DFT results

- Hf-V compound Hf2V (C2/m): PET-OMat-S (machine-learned potential) volume per atom 19 Å3/atom
- strontium cobalt germanide Sr2CoGe (R3m), under uniaxial strain of -2% in the [0001] direction: r²SCAN+rVV10 volume per atom 30 Å3/atom
- titanium cobalt rhodium silicide TiCoRhSi (Cmmm): PET-OMat-S (machine-learned potential) volume per atom 13 Å3/atom
- potassium calcium iodide K2CaI4 (I4/mmm): PBEsol volume per atom 46 Å3/atom
- InSbS2 (R3m), biaxial ε_∥ = -0.75%, (0001) plane: r²SCAN+rVV10 volume per atom 25 Å3/atom
- molybdenum phosphide Mo2P (I4/mcm): PBEsol volume per atom 14 Å3/atom
- LiAg2SbTe4 (I-42m): PBEsol volume per atom 32 Å3/atom
- Fe-Ag-In compound Fe2AgIn3 (P4/mmm): HSE06 (remark: doubtful: it relaxed to a cell whose proportions differ from the given one's by over 8%) volume per atom 19 Å3/atom
- YTiMoIr2 (I-4m2): TM volume per atom 19 Å3/atom
- strontium iridium platinum silicide Sr2IrPtSi2 (P-4m2): PBEsol volume per atom 23 Å3/atom
- zirconium tin oxide ZrSnO4 (I41md): HSE06 volume per atom 12 Å3/atom
- C5H5ClIAs (P21/m): HSE06+D3(BJ) volume per atom 16 Å3/atom
- yttrium palladium zinc silicide Y2Pd3ZnSi4 (P-4m2), biaxial ε_∥ = -1%, (001) plane: HSE06 volume per atom 17 Å3/atom
- ordered CdS0.75Te0.25 (Cmmm): PET-MAD-S 1.6 (machine-learned potential) volume per atom 22 Å3/atom
- KRbH2S2O6 (P1), under uniaxial strain of +1.5% in the [001] direction: r2SCAN volume per atom 14 Å3/atom
- LuPo (P63/mmc): HSE06 volume per atom 30 Å3/atom; vs experiment: LuPo (Fm-3m): volume 29.20 Å³/atom (diffraction)
- AlNa2BO4 (I-4): r2SCAN volume per atom 10 Å3/atom
- bcc Fe (Im-3m): LDA volume per atom 10 Å3/atom; vs experiment: volume 11.77 Å³/atom (300 K, diffraction)
- iron telluride FeTe (Cmcm): AM05 volume per atom 18 Å3/atom; vs experiment: FeTe (P63/mmc): volume 17.67 Å³/atom (diffraction)
- titanium nickel arsenide TiNi5As (P4/mmm): PBEsol volume per atom 12 Å3/atom
- HgBe2SeTe2 (C222): r2SCAN volume per atom 23 Å3/atom
- Ta-Mo compound TaMo6 (Fmmm): r2SCAN volume per atom 16 Å3/atom
- Ti3GaC (Pm-3m): LDA volume per atom 14 Å3/atom
- C17H15NS4 (P1): rVV10 (remark: doubtful: the cell isn't fully relaxed) volume per atom 11 Å3/atom
- C20H14N2S6 (P21/c), at 1.5 GPa: r²SCAN+D3(BJ) volume per atom 11 Å3/atom; vs experiment: C20H14N2S6 (P21/c) at ambient pressure: volume 12.11 Å³/atom (271 K, diffraction)
- C3Si (Pmma), biaxial ε_∥ = +4.5%, (001) plane: GFN1-xTB (tight binding) volume per atom 9 Å3/atom
- titanium carbide Ti3C2 (R-3m), under 5 GPa pressure: SG4 volume per atom 11 Å3/atom
- Mg-Ir-Rh-Al compound MgIrRhAl (F-43m): LDA volume per atom 14 Å3/atom
- RbCdCl2Br (P4/mmm): PBEsol volume per atom 29 Å3/atom
- In-Sn compound In3Sn (P63/mmc): MACE-MPA-0 (machine-learned potential) volume per atom 27 Å3/atom
- ZnB2GeN4 (I-42m): PBEsol volume per atom 8 Å3/atom
- Sc2SiSe (Cmcm): r2SCAN volume per atom 19 Å3/atom